According to DFT-PBEsol, Ru5Zr4Y (space group P4/mmm, No. 123) has a DOS within ~0.2 eV of E_F of 0.292 states/eV per atom, a G_VRH of 80.60 GPa, an E_VRH of 210.1 GPa, an elastic stiffness c11 of 337.0 GPa, an elastic stiffness c12 of 103.4 GPa and an elastic stiffness c13 of 99.24 GPa.
At the DFT-r2SCAN level, Nb substituting for Mg in rock-salt MgSe (space group Fm-3m) (1 in 16) shows a length of lattice vector a of 5.468 Å, a ⟨d⟩ from the doped site to its 6 NNs of 2.746 Å and a change in average atomic volume of 0.217 %.
According to PET-OMat-S (machine-learned potential), Au4PtCr3 (space group Cmmm, No. 65) (remark: not the ground state) has a formation energy per atom of 0.1 eV/atom.
At the DFT-HSE06 level, the (101) surface of VMo2B2 (space group P4/mbm) (5.5 Å film) shows an E_vac − E_F of 3.9 eV.
According to LDA+U, PuNa5O6 (space group C2/m, No. 12) has a maximum local spin moment of 1.330 μB.
According to rVV10, Pt(Ta) (site 1 of 2) in 6R-tantalum diselenide (1 out of 8) has a DOS within ~0.4 eV of E_F of 0.559 states/eV per atom.
According to vdW-DF3-opt1, a (001)-oriented surface of Ir8W (space group I4/mmm, No. 139) (thickness t = 7.7 Å) has an E_vac − E_F of 5.6 eV.
At the PBE0 level, Ga(B) in B2CS (space group I-42d, No. 122) (1 out of 32) shows a computed largest energy gap near the Fermi level of 2.815 eV and a computed highest occupied to lowest unoccupied eigenvalue gap of 2.815 eV.
At the DFT-r2SCAN level, Pd(Zn)⁰ in AlZnPdTi (space group F-43m, No. 216) (32-atom supercell) shows an average nearest-neighbor outward relaxation at the defect site of -0.011 Å and a maximum atomic displacement in the host lattice of 0.040 Å.
According to BLYP, V(Al)⁰ (site 2 of 2) in Al3Ba2 (space group P-1, No. 2) (Ba-rich environment, 30 atoms per supercell) (remark: doubtful: it includes the strain energy of another functional's geometry) has a defect formation energy of 0.0 eV.
At the DFT-HSE06 level, ZrSnS4 (space group Pmn21) (remark: doubtful: it includes the strain energy of another functional's geometry) shows a formation energy per atom of -1.0 eV/atom.
At the DFT-r2SCAN level, Au(Ga)⁰ (5-fold site) in Ga3AuBa2Ge4 (space group P-4m2, No. 115) (40-atom supercell) shows an average nearest-neighbor outward relaxation at the defect site of 0.002 Å and a maximum atomic displacement in the host lattice of 0.058 Å.
According to DFT (LDA), V(As)⁰ in UAsS (space group P4/nmm, No. 129) (24-atom supercell) has a DOS within ~0.4 eV of E_F of 1.802 states/eV per atom, a spin polarisation near the Fermi level of 56.08 % and a maximum local spin moment of 1.704 μB.
At the PET-OMat-S (machine-learned potential) level, V(As)⁰ (next to 3 Al and 1 In) in Al3In4P4As3 (space group P1, No. 1) (28-atom simulation cell, with respect to the elemental phases) shows a defect formation energy of 3.3 eV.
According to DFT-PBEsol, MoSi2O6 (space group C2/c, No. 15) (remark: doubtful: the gap is so narrow that the bands may be crossed or inverted) has a computed energy band gap of 0.1 eV.
At the DFT-r2SCAN level, GaAlAg2Te4 (space group Pc, No. 7) shows a computed energy band gap of 0.0 eV.
At the SG4 level, HgSn2PbTe4 (space group Pmmm, No. 47) (remark: doubtful) shows a DOS within ~0.4 eV of E_F of 0.291 states/eV per atom.
At the PBEsol+SOC level, TiCoAl (space group I4mm) shows a computed energy band gap of 0.0 eV.
According to DFT-PBEsol, a (110)-oriented surface of CoIrGe2 (space group P4/mmm, No. 123) (thickness t = 4.1 Å) has an E_vac − E_F of 5.0 eV.
At the DFT-PBEsol level, V(Fe)⁰ (site 1 of 3) in AlFe3N4 (space group R3m, No. 160) (32-atom supercell) (remark: doubtful) shows a total spin moment m_s of the cell of 0.001 μB.
According to DFT-PBEsol, GaAl3Pd10Mg2 (space group Amm2, No. 38) has a DOS within ~0.4 eV of E_F of 0.348 states/eV per atom and a MgPd5Al2–MgPd5Ga2 mixing energy (I4/mmm endmembers as reference) of -0.692 meV atom⁻¹.
At the DFT-HSE06 level, TlKS (space group Pnma) shows an electron effective mass of 0.56 m_e.
According to DFT (LDA), the (001) surface of Y2C (space group Fd-3m) (12.8 Å film) has an E_vac − E_F of 2.3 eV. In experiments on Y2C (R-3m), the work function is 2.9 eV (polycrystal, photoelectron spectroscopy).
According to DFT-r2SCAN, V(W)⁰ (site 1 of 7) in W13Ta3 (space group Amm2, No. 38) (32-atom supercell) has an average nearest-neighbor outward relaxation at the defect site of -0.038 Å and a maximum atomic displacement in the host lattice of 0.071 Å.